Simulation summary

Bi₂F₂OS (Pmc2₁) was studied in HISS+SOC, where its computed energy gap equals 3.1 eV.

When NbReS4 (alloy, P-6m2) is measured, the optical gap is 1.03 eV (1 layer, FTIR absorption onset). Within MVS, an ultrathin sheet of NbReS₄ (P-1) (layer number N = 1) is found to have a computed energy gap of 0.3 eV.

Ge₂LaPdZn (100) (I-4m2) (8.4 Å thick) was studied in HSE06, where its computed energy gap equals 0.0 eV.

Within r²SCANh, CdMgPb₂Se₆Sn₂ (C2) is found to have a computed energy gap of 0.8 eV.

Ge₃Pt₆Si (Amm2) was studied in HSE03, where its computed energy gap equals 0.0 eV.

Within HSE06+D3, a sheet of ZrPtSSe3 (Pm) (3 layers) is found to have a computed energy gap of 0.9 eV.

Within HSE06, AlPd₂Sc₄ (0001) (R-3m) (14.7 Å thick) is found to have a computed energy gap of 0.0 eV.

GeS₂Se₂Sn (P222) was studied in HSE06+D3(BJ), where its computed energy gap equals 2.4 eV.

As measured, ScPdSi (Pnma) has a band gap of 0 eV (a metal, no gap). ScPdSi (Pnma) was studied in PBEsol+DMFT, where its computed energy gap equals 0.0 eV.

Within r2SCAN, BaGa₂O₄ (Fd-3m) is found to have a computed energy gap of 2.0 eV.

Within OFR2, K₅LiSb₂ (R-3m) is found to have a computed energy gap of 0.8 eV.

Sr2NiO4 (I4/mmm) was studied in HSE06, where its computed energy gap equals 0.0 eV.

MgTe₅Y₄ (100) (I4/m) (9.6 Å thick) was studied in HSE06, where its computed energy gap equals 0.0 eV.

A slab cut parallel to the (101) plane of Au₅Co (t_film ≈ 11 Å, surface ∥ parent {331}_cubic, outermost Au → Ag) was studied in HSE12, where its computed energy gap equals 0.0 eV.

Within r²SCAN+D3(BJ), Li₂N₅Ta₃ (110) (C2/m) (7.7 Å thick) (remark: doubtful: the gap is so narrow that the bands may be crossed or inverted) is found to have a computed energy gap of 0.1 eV.

Mo₂Ti₃ (0001) (R-3m) (4.6 Å thick) was studied in HSE12s, where its computed energy gap equals 0.0 eV.

Within HSE06, Ge₂Pd₇Sc (100) (I4/mmm) (8.0 Å thick) is found to have a computed energy gap of 0.0 eV.

AgAlLiSe₄Sr (C2) was studied in HSE03, where its computed energy gap equals 0.0 eV.

Within HSE06, the (100) surface of CsSnSe3 (P-1) (5.9 Å film) is found to have a computed energy gap of 2.5 eV.

Within r²SCANh, Al₄AsPSb₂ (Amm2) is found to have a computed energy gap of 1.4 eV.

SrRh2Zn (R-3m) was studied in HSE06, where its computed energy gap equals 0.0 eV.

RhRu (0001) (P-3m1) (17.1 Å thick) was studied in HSE06, where its computed energy gap equals 0.0 eV.

The (001) surface of TiTaSn (I4/mmm) (14.6 Å film) was studied in r²SCAN+SOC, where its computed energy gap equals 0.0 eV.

Within HSE12s, Ir₂Pt (001) (Cmcm) (9.6 Å thick) is found to have a computed energy gap of 0.0 eV.

As measured, bulk SbTi3 (phase not stated) has a band gap of 0 eV (a metal, no gap). SbTi₃ (311) (Pm-3m) (12.4 Å thick) was studied in r2SCAN, where its computed energy gap equals 0.0 eV.

Within HSE06, Al₈CaCu₂Pt₂Sr₃ (Cm) is found to have a computed energy gap of 0.0 eV.

Within LDA, a slab cut parallel to the (001) plane of Fe₂Pt₂V (film thickness ca. 8 Å, Miller indices {110} in the underlying tetragonal lattice, Ir substitution at the outermost Pt positions) (remark: doubtful) is found to have a computed energy gap of 0.0 eV.

AsBa₂ (100) (I4/mmm) (12.3 Å thick) was studied in HSE06, where its computed energy gap equals 0.0 eV.

Within HISS, AsPSr₂Zn (110) (Cmc2₁) (4.1 Å thick) is found to have a computed energy gap of 1.8 eV.

A slab cut parallel to the (010) plane of Ca₂MnO₄ (roughly 14 angstroms thick, using the ordered phase's crystallographic axes, outermost calcium atoms replaced by lead) was studied in HSEsol, where its computed energy gap equals 2.3 eV.

The (10-10) surface of RhIn2 (P-62m) (19.2 Å film) was studied in PBEsol, where its computed energy gap equals 0.0 eV.

Ta2NbC3 (P-3m1) was studied in HSE06, where its computed energy gap equals 0.0 eV.